Computed values

## MgP2N4 (space group I-4)
r2SCAN meta-GGA results
atomic volume: 10.8 A^3/atom

## NaFeF4 (space group P-1)
r2SCAN+U results
atomic volume: 13.2 A^3/atom
experimental value: NaFeF4 (P21/c): volume = 12.99 Å³/atom (diffraction)

## In3VF6 (space group P1)
r2SCAN+U results
atomic volume: 18.0 A^3/atom

## Cs2GeI6 (space group Fm-3m)
r2SCAN+rVV10 results
atomic volume: 41.3 A^3/atom

## La2AsI2 (space group P-3m1)
r2SCAN+D4 results
atomic volume: 37.0 A^3/atom

## Cs3NaLiF5 (space group I4mm)
r2SCAN0 results
atomic volume: 19.7 A^3/atom

## ZrAs (space group P63/mmc)
r2SCAN+rVV10 results
atomic volume: 20.8 A^3/atom

## Rb2PbTa2O7 (space group I4/mmm)
r2SCAN meta-GGA results
atomic volume: 15.2 A^3/atom

## AcRu2Ga2 (space group I4/mmm)
DFT (PBEsol) results
atomic volume: 19.0 A^3/atom

## Sc2Ni2SnTe (space group R3m)
DFT (PBE) results
atomic volume: 19.3 A^3/atom

## TaNbW2Co3 (space group P6/mmm)
r2SCAN meta-GGA results
atomic volume: 13.8 A^3/atom

## Ba3AlAs3 (space group Cmce)
r2SCAN+rVV10 results
atomic volume: 32.4 A^3/atom
experimental value: volume = 32.33 Å³/atom (200 K, diffraction)

## Li2NiH6 (space group Fm-3m)
r2SCAN meta-GGA results
atomic volume: 7.2 A^3/atom

## LaRh4Si4 (space group I422)
r2SCAN meta-GGA results
atomic volume: 17.1 A^3/atom

## Li3Cr2TcO6 (space group C2/m)
r2SCAN+rVV10 results
atomic volume: 8.8 A^3/atom

## Be3N2 (space group Pn-3m)
r2SCAN meta-GGA results
atomic volume: 6.7 A^3/atom
experimental value: Be3N2 (Ia-3): volume = 6.75 Å³/atom (diffraction)

## K2CrTe2 (space group C2/m)
r2SCAN+rVV10 results
atomic volume: 35.5 A^3/atom

## B2 ZrCo (space group Pm-3m)
r2SCAN meta-GGA results
atomic volume: 16.5 A^3/atom
experimental value: volume = 16.09 Å³/atom (diffraction)

## KLaS2 (space group R-3m)
DFT (PBE) results
atomic volume: 29.5 A^3/atom
experimental value: volume = 28.79 Å³/atom (300 K, diffraction)

## K6RuAs4 (space group P63mc)
r2SCAN meta-GGA results
atomic volume: 33.5 A^3/atom

## NaV2F6 (space group P-31c)
r2SCAN+U results
atomic volume: 12.0 A^3/atom

## Ba2OSe (space group Pmmn)
r2SCAN meta-GGA results
atomic volume: 29.7 A^3/atom

## Nb4TcSi (space group P4/mcc)
r2SCAN meta-GGA results
atomic volume: 17.0 A^3/atom

## LiTaS3 (space group C2/m)
r2SCAN meta-GGA results
atomic volume: 17.6 A^3/atom